Simulation summary

Ag16Zn8Sn7MoTe8S24 in Cm / r2SCAN+rVV10 / bulk modulus K: 58 GPa
pyrite-type CdSe2 in Pa-3 / r2SCAN+rVV10 / bulk modulus K: 61 GPa
triclinic Ti₇S₁₂ in P1̄ / DFT-r2SCAN / bulk modulus K: 63 GPa
orthorhombic Na₂Zn₃ in Immm / DFT-r2SCAN / bulk modulus K: 32 GPa
tetragonal Mg₃Pt₄Ga in I4/mmm / DFT-r2SCAN / bulk modulus K: 153 GPa
trigonal Mn₄Ta₂O₉ in P3̄c1 / r2SCAN+U / bulk modulus K: 159 GPa; vs experiment: bulk modulus = 153.3 GPa (powder, high-pressure synchrotron XRD)
Y3MnNi8 in R3m / DFT-r2SCAN / bulk modulus K: 134 GPa
cubic LiBa₄Sb₃O₁₂ in Im3̄m / DFT-r2SCAN / bulk modulus K: 119 GPa
monoclinic MgHf₅N₆ in C2/m / DFT-PBEsol / bulk modulus K: 261 GPa
rhombohedral BiSiTe₃ in R3̄ / r2SCAN+rVV10 / bulk modulus K: 23 GPa
Zr5In3Si in P63/mcm / r2SCAN+rVV10 / bulk modulus K: 108 GPa
orthorhombic Rh₃AuZn₄ in Pmmm / DFT-r2SCAN / bulk modulus K: 181 GPa
monoclinic KLaPdO₃ in C2/m / DFT-r2SCAN / bulk modulus K: 78 GPa
orthorhombic Y₂MgNi₂ in Cmmm / DFT-r2SCAN / bulk modulus K: 66 GPa
inverse spinel NiGa₂O₄ in Imma / r2SCAN+U+rVV10 / bulk modulus K: 216 GPa
tetragonal Nb₇SbSi₈O₃₂ in I4̄2m / DFT-r2SCAN / bulk modulus K: 209 GPa
hexagonal Pt₂Sn₃ in P6₃/mmc / DFT-r2SCAN / bulk modulus K: 119 GPa
orthorhombic FeSn₂ in Fddd / DFT-r2SCAN / bulk modulus K: 77 GPa
monoclinic Sc₈C₅ in C2/m / r2SCAN+rVV10 / bulk modulus K: 103 GPa
cubic Sc₂RhGa in Fm3̄m / r2SCAN+rVV10 / bulk modulus K: 119 GPa
monoclinic CuCrAs₂S₆ in C2/c / r2SCAN+rVV10 / bulk modulus K: 34 GPa
double perovskite Ba₂InSbO₆ / DFT-r2SCAN / bulk modulus K: 149 GPa
trigonal Cu₄MnTe₄ in P3̄m1 / DFT-r2SCAN / bulk modulus K: 30 GPa
TmAl2 in Fd-3m / DFT-r2SCAN / bulk modulus K: 90 GPa
orthorhombic Co₃Ga₂Ge₂ in Immm / r2SCAN+rVV10 / bulk modulus K: 159 GPa
triclinic CsSb₂Se₄ in P1̄ / r2SCAN+rVV10 / bulk modulus K: 22 GPa
BaInSb in P3m1 / r2SCAN+rVV10 / bulk modulus K: 34 GPa
tetragonal HfCo₂Si₂ in I4/mmm / DFT-r2SCAN / bulk modulus K: 207 GPa
hexagonal Ti₃GaC₂ in P6₃/mmc / DFT (LDA) / bulk modulus K: 184 GPa
AuCu3-type PrSn₃ / r2SCAN+rVV10 / bulk modulus K: 64 GPa
cubic Rh₂Ge in Fm3̄m / DFT-r2SCAN / bulk modulus K: 202 GPa
monoclinic Sr₃Al₂O₆ in P2₁/c / r2SCAN+rVV10 / bulk modulus K: 76 GPa